According to r2SCAN+rVV10, LaAsTe [Pnma, orthorhombic] has a formation energy of -1.52 eV/atom.
At the r2SCAN meta-GGA level, the (10-17) surface of Ta2C [R-3m] shows a surface energy of 2.78 J/m2.
According to r2SCAN meta-GGA, the (101) surface of CaCdBe(SO4)F4 [Pmma] has a surface energy of 0.52 J/m2.
According to HSE06 hybrid DFT, Zn3Al2Ge3As8 [I-43m, cubic] has a theoretical least direct gap of 0.92 eV.
According to r2SCAN meta-GGA, Au4Ti3O8 [R-3m, rhombohedral] has a magnetic moment of 0.00 μB/atom.
At the r2SCAN meta-GGA level, the (312) surface of FeSn2 [I4/mcm] shows a work function of 4.25 eV.
According to r2SCAN meta-GGA, ordered Ge0.125Si0.875C [P63mc, hexagonal] has a shear modulus of 197 GPa and a Young's modulus of 456 GPa.
According to r2SCAN meta-GGA, WIr2 [Cmcm] has a mean energy of a set of vacancies of 2.65 eV.
According to r2SCAN+rVV10, LiMg4InO6 [P4/nmm] has a formation energy of -2.66 eV/atom.
According to r2SCAN meta-GGA, OsRh2Ir3 [Cmmm] has a shear modulus of 221 GPa and a Young's modulus of 548 GPa.
According to HSE06+D3, NaLi2AlS3 [Pnma, orthorhombic] has a magnetic moment of 0.00 μB/atom.
According to r2SCAN+rVV10, HfNb12Se25 [Pm, monoclinic] has a density of 5.40 g/cm³, an energy above competing phases of 61 meV/atom, a cohesive energy of 5.09 eV/atom and a states at Fermi level of 0.27 per eV per atom.
At the r2SCAN meta-GGA level, Mo3N2 [P63/mcm, hexagonal] shows a magnetic moment of 0.00 μB/atom.
At the r2SCAN meta-GGA level, the (11-20) face of NiPt2Be3 [P-3m1, trigonal] shows a surface energy of 1.95 J/m2.
At the r2SCAN meta-GGA level, Cu31Zn6Ga14 [R3m, rhombohedral] shows a density of 8.50 g/cm³, an energy above competing phases of 26 meV/atom, a cohesive energy of 3.41 eV/atom and a states at Fermi level of 0.15 per eV per atom.
According to r2SCAN+rVV10, NaAl3As2Te2 [P-4m2] (face: (0 0 1)) (remark: with most of the surface rearranged) has a mean surface energy of the equilibrium shape of 0.46 J/m², a share of the equilibrium shape on its main form of face of 54 %, a flatness of the equilibrium shape of 2.79, an elongation of the equilibrium shape of 1, a sphericity of the equilibrium shape of 0.79 and a formation energy of a 5 nm particle of -0.540 eV per atom.
According to r2SCAN meta-GGA, B2AsP [Pca21] has a density of 4.20 g/cm³, an energy above competing phases of 22 meV/atom and a cohesive energy of 4.93 eV/atom.
According to r2SCAN meta-GGA, the (100) face of Sr6ZrO8 [Fm-3m, cubic] has a surface energy of 0.66 J/m2.
At the r2SCAN meta-GGA level, the (112) face of Lu5Pd2Cu2 [I4/mmm, tetragonal] shows a surface energy of 1.27 J/m2.
At the HSEsol level, LiSr8Co14RuO32 [Pm, monoclinic] shows a theoretical band gap of 1.29 eV.
At the r2SCAN+rVV10 level, Cd2ZnSe3 [Pnma] shows a density of 5.45 g/cm³, an energy above competing phases of 35 meV/atom and a cohesive energy of 2.80 eV/atom.
At the r2SCAN meta-GGA level, the (010) surface of Ru4ZnGeSi3 [Cmcm] shows a work function of 4.00 eV.
According to r2SCAN meta-GGA, half-Heusler NbRhSn has a volume of 19.5 Å³/atom. In experiments on it, the volume is 19.21 Å³/atom (diffraction).
At the r2SCAN meta-GGA level, hcp Pt [P63/mmc] shows a formation energy of 0.06 eV/atom.
According to r2SCAN meta-GGA, Ta2ReFeAl2 [Cmcm, orthorhombic] has a volume of 15.0 Å³/atom.
According to r2SCAN meta-GGA, ZnHf3N2 [P63/mmc, hexagonal] has a volume of 14.1 Å³/atom.
At the r2SCAN meta-GGA level, Hf3Mo2Si3 [P63/mcm] shows a volume of 16.5 Å³/atom.
At the DFT (PBEsol) level, the (010) face of ZrWMo [Imma, orthorhombic] shows a surface energy of 3.03 J/m2.
At the r2SCAN meta-GGA level, the (012) face of Ti10O19 [P-1, triclinic] shows a work function of 4.91 eV.
At the HSE06 hybrid DFT level, TlScS2 [R-3m] shows a theoretical band gap of 1.31 eV. When TlScS2 (P63/mmc) is measured, the band gap is 1.51 eV (optical).
At the r2SCAN meta-GGA level, the (-111) face of Ti4SnO10 [P-1, triclinic] shows an ionization potential of 7.92 eV.
At the r2SCAN meta-GGA level, RbLaZrO4 [P-421m, tetragonal] shows a magnetic moment of 0.00 μB/atom.